| Compound | Space group | System | Method | Remark | Result | measured |
|---|---|---|---|---|---|---|
| WMoS6 | Amm2 | +3% biaxial strain in the (001) plane | GFN1-xTB (tight binding) | doubtful: it relaxed to a cell whose proportions differ from the given one's by over 8% | theoretical bandgap 0.00 eV | - |
| HfO6Zr2 | C2 | - | PBEsol | - | me* 0.63 mₑ | - |
| B1 LuS | - | - | PBEsol | - | ΔEf -2.01 eV/atom | formation enthalpy = -416.6 kJ/mol (powder, 298 K, Knudsen effusion mass spectrometry with Gibbs-Duhem integration) |
| AlAs3GaIn | P3m1 | - | LDA | - | atomic volume 24.0 Å³ per atom | - |
| CuTe | P6_3/mmc | - | PET-MAD-S 1.6 (machine-learned potential) | - | atomic volume 25.0 Å³ per atom | CuTe (Pmmn): volume = 22.45 Å³/atom (diffraction) |
| Ag2GaInS4 | I-4 | +3.6% shear, axes [001] and [100] | HSE06@PBE | - | theoretical bandgap 1.65 eV | - |
| CuNiSn | I4/mmm | - | PBE | - | crystal density 8.794 g/cc; mean NN distance 2.563 Å; unit cell dimension a 3.720 Å; unit-cell parameter c 13.15 Å; avg. NN distance at the Ni site (9 neighbors) 2.607 Å | - |
| CMoNTa | P3m1 | - | PBE | - | theoretical bandgap 0.00 eV | - |
| HfO2 | Pca21 | +2% biaxial strain in the (001) plane, other dimensions held | PBE | - | reciprocal of the direction-averaged inverse hole effective mass 1.957 mₑ; avg. in-plane stress (+ = tension) 7.803 GPa | - |
| MoTe4W | P-6m2 | (0001) in-plane biaxial strain of -3% | rev-vdW-DF2 | - | unit cell dimension a 3.429 Å; unit-cell parameter c 14.31 Å; crystal density 9.006 g/cc; mean NN distance 2.718 Å; min. Mo–1NN distance 2.714 Å; largest Mo–ligand distance in the first coordination shell 2.714 Å | - |
| SrTiNi2Bi2 | R3m | +0.8% biaxial strain in the (0001) plane | LDA | doubtful | mean density of states in a window of roughly ±0.2 eV centred on EF 0.225 states/eV per atom | - |
| LaLi3PSb | P3m1 | - | PBE | - | theoretical lowest direct bandgap 0.990 eV | - |
| AlAs2Ga2Sb | Cm | (001) in-plane biaxial strain of +1% | PBEsol | - | atomic volume 25.1 Å³ per atom | - |
| MoS2Se2W | P3m1 | under biaxial strain of -4.5% in the (0001) plane, other dimensions fixed | PBE+D3(BJ) | - | theoretical bandgap 0.74 eV | MoS2Se2W (alloy, P63/mmc): optical gap = 1.74 eV (nanostructure, UV-Vis absorbance) |
| Al6C10Hf3Ti3 | P-3m1 | - | PET-OMat-S (machine-learned potential) | - | bulk modulus 196 GPa | - |
| TaNbW2Se8 | Pmm2 | -3.6% biaxial strain in the (010) plane, other dimensions held | SCAN | - | mean density of states in a window of roughly ±0.4 eV centred on EF 0.367 states/eV per atom | - |
| beta-TaNO | P21/c | -3.6% uniaxial strain along [001] | PBE0@PBE | - | theoretical lowest direct bandgap 3.883 eV | unstrained TaNO (P21/c): smallest direct gap = 2.67 eV (powder, optical) |
| layered LiO2Rh | - | - | MACE-MPA-0 (machine-learned potential) | - | atomic volume 9.8 Å³ per atom | - |
| CoFeLa2O6 | C2/m | - | PBEsol | - | mean density of states in a window of roughly ±0.4 eV centred on EF 0.538 states/eV per atom; DOS spin polarization near EF -52.35 %; maximum local spin moment 2.708 μ_B | - |
| zinc-blende SnC | F-43m | - | PBEsol | - | bulk modulus 134 GPa | - |
| InSe | R3m | - | PBE+D3(BJ) | - | minimum optical phonon frequency ω_min at the Γ point (imaginary modes negative) 38.82 cm-1 | - |
| AlF6Ga | R-3 | (0001) in-plane biaxial strain of +1.5% | PBE | - | out-of-plane strain ε⊥ for the (0001) orientation -0.610 % | - |
| rhombohedral Al4C3 | - | +3% strain along the [0001] axis, no transverse cell relaxation | PBE+D3(BJ) | - | E_strain 11.64 meV atom⁻¹; applied uniaxial stress (σ > 0 for tension) 10.24 GPa | - |
| BiNbTe5 | Pm | - | PBE | - | theoretical lowest direct bandgap 0.576 eV | - |